[SevenNet-l3i5 (machine-learned potential)] cubic perovskite CaRuO3, under 2.5 GPa: cell volume per atom = 12.0 A^3/atom; vs measured: CaRuO3 (Pnma) at ambient pressure: volume 11.29 Å³/atom (diffraction)
[DFT (r2SCAN)] C14 Laves phase NbFe2, under +2.25% shear between [0001] and [1-100]: calculated band-gap energy = 0.00 eV
[MACE-MPA-0 (machine-learned potential)] Fe3Co in Cmmm, orthorhombic, -0.8% axial strain in the [100] direction: E_strained − E_unstrained = 0.401 meV per atom, stress along the uniaxial loading direction (positive for tension) = -1.382 GPa
[GFN1-xTB (tight binding)] HfTi3O8 in Cmmm, orthorhombic, under biaxial strain of +1.5% in the (010) plane, other dimensions fixed (remark: doubtful): electron band mass = 1.49 m₀
[PET-MAD-S 1.6 (machine-learned potential)] GeTiO3 in P4mm, tetragonal: cell volume per atom = 12.8 A^3/atom
[DFT-PBEsol] TiSSe, sheet, on the lattice of ReSSe: calculated band-gap energy = 0.00 eV
[r2SCAN+D3(BJ)] Sn3PtS6Se2 in Cm, monoclinic, under 1 GPa: cell volume per atom = 22.0 A^3/atom
[PET-OMat-S (machine-learned potential)] Ca4GeBr4 in P-43m: cell volume per atom = 36.2 A^3/atom
[PET-MAD-S 1.6 (machine-learned potential)] HfSi5N8 in I-4, tetragonal: modulus of rigidity (Hill average) = 93.68 GPa, modulus of elasticity (Hill average) = 248.6 GPa, elastic stiffness coefficient c11 = 311.2 GPa, elastic stiffness coefficient c12 = 245.3 GPa, elastic stiffness coefficient c13 = 189.9 GPa, elastic stiffness coefficient c33 = 294.9 GPa
[DFT-PBEsol] In2CrO6 in P-31m, trigonal, +3% axial strain in the [0001] direction: lowest zone-center optical phonon frequency (negative if imaginary) = -138.4 cm⁻¹
[DFT (LDA)] Ti2P4Se in P-6m2, hexagonal (remark: doubtful: it includes the strain energy of another functional's geometry): formation enthalpy = -0.06 eV/atom
[DFT-PBEsol] Ga4PSb3 in P-43m, cubic: calculated band-gap energy = 0.00 eV
[DFT (r2SCAN)] MgCr2S4 in Fd-3m, cubic: cell volume per atom = 18.8 A^3/atom
[DFT-PBEsol] CrWN2 in P4/mmm, tetragonal: net magnetization = 0.49 μB per atom
[DFT-PBEsol] B2 HfCo (remark: not the ground state): cell volume per atom = 15.1 A^3/atom; vs measured: volume 15.84 Å³/atom (diffraction)
[HSE06@PBE] YGa2AlN4 in Pm, monoclinic: calculated band-gap energy = 2.38 eV